First-principles data

## In4PbBaO8 [P2/m, No. 10]
r2SCAN results
volume: 16.6 A^3/atom

## InB4N5 [Cm, No. 8]
r2SCAN results
volume: 7.4 A^3/atom

## Mg2GeO4 [Fd-3m, No. 227]
rigid-ion Morse (force field) results
volume: 10.4 A^3/atom
expt.: volume 10.01 Å³/atom (diffraction)

## Ag3CuSc2 [P4mm, No. 99]
r2SCAN results
volume: 17.7 A^3/atom

## TaNbVW9 [Imm2]
PET-MAD-S 1.6 (machine-learned potential) results
volume: 16.1 A^3/atom

## NbC2 [P6_3/mmc, No. 194]
MS-B86bl results
volume: 9.2 A^3/atom

## BiY4P3S4 [I-42m, No. 121]
r²SCAN+D3(BJ)-ATM results
volume: 20.6 A^3/atom

## Co2LaSiN [Cmcm, No. 63]
HSE06 results
remark: doubtful
volume: 14.6 A^3/atom

## BiAu2Pd2 [P4/mbm, No. 127]
r2SCAN results
volume: 18.9 A^3/atom

## Sn4PdLa2 [Pm, No. 6]
PBEsol results
volume: 26.3 A^3/atom

## InHg2AgSe4 [Ama2, No. 40]
PET-OMat-S (machine-learned potential) results
volume: 29.9 A^3/atom

## Zn6Ni5Co [Cmmm, No. 65]
PET-OMat-S (machine-learned potential) results
volume: 12.0 A^3/atom